Calculated properties

orthorhombic ordered AlP0.5As0.5 in Pmn2_1 / PBEsol (remark: without LO-TO splitting) / highest optical phonon frequency at Γ: 440 cm-1
orthorhombic MnFeCo2Ni4 intermetallic in Pmm2, (001) in-plane biaxial strain of -4.5% / MEAM (force field) / cell volume per atom: 10.8 A^3/atom
trigonal Cu2SnBi intermetallic in P-3m1, P-3m1 atomic arrangement with 25% mixed pairs / r²SCAN / near-Fermi-level density of states (DOS, window half-width ≈ 0.4 eV): 0.363 states/eV per atom
TaSn3SSe7 in P3m1, +1% biaxial strain in the (0001) plane, other dimensions held / HSE06+D3(BJ) / near-Fermi-level density of states (DOS, window half-width ≈ 0.4 eV): 0.165 states/eV per atom / E(ε) − E(0): 2.396 meV atom⁻¹ / mean biaxial stress (tension positive): 1.613 GPa
orthorhombic manganese cobalt germanide Mn5Co6Ge in Immm, -1% axial strain in the [001] direction / r²SCAN / near-Fermi-level density of states (DOS, window half-width ≈ 0.4 eV): 0.625 states/eV per atom / spin polarization near the Fermi level: 63.02 % / largest local magnetic moment (spin contribution): 3.133 μB / E(ε) − E(0): 1.168 meV atom⁻¹ / longitudinal stress in uniaxial tension (+) or compression (−): -3.269 GPa
Fe2Sb3 in R-3c / r²SCAN / total magnetic moment per atom: 0.87 μB/atom
rhombohedral Mg2Pb5S5Se2 in R3m / PET-OMAD-S (machine-learned potential) / bulk modulus: 56 GPa
HfZr2MoN4 in C2 / PBEsol / crystal density: 9.474 g/cm3 / mean nearest-neighbour (NN) spacing: 2.195 angstrom / cell parameter a: 6.361 angstrom / lattice parameter b: 12.61 angstrom / c: 5.488 angstrom / interaxial angle β in the conventional cell: 125.2 degrees
cubic aluminum arsenide AlAs in Pa-3 / GFN1-xTB (tight binding) / cell volume per atom: 19.4 A^3/atom [observed: AlAs (F-43m): volume = 22.67 Å³/atom (diffraction)]
tetragonal barium fluoride BaF2 in P4/nmm, -0.5% axial strain in the [110] direction / HSE06 / computed direct band gap: 8.476 eV / E(ε) − E(0): 0.048 meV atom⁻¹ / longitudinal stress in uniaxial tension (+) or compression (−): -0.173 GPa [observed: unstrained BaF2 (Fm-3m): smallest direct gap = 11.0 eV (far-UV reflectance)]
orthorhombic Bi2GeS2Te2 in Imm2 / PET-MAD-S 1.6 (machine-learned potential) / cell volume per atom: 30.4 A^3/atom
Sn3Se4 in C2/m, -3% biaxial strain in the (001) plane, other dimensions held / MACE-MPA-0 (machine-learned potential) / E(ε) − E(0): 12.27 meV atom⁻¹ / mean biaxial stress (tension positive): -2.340 GPa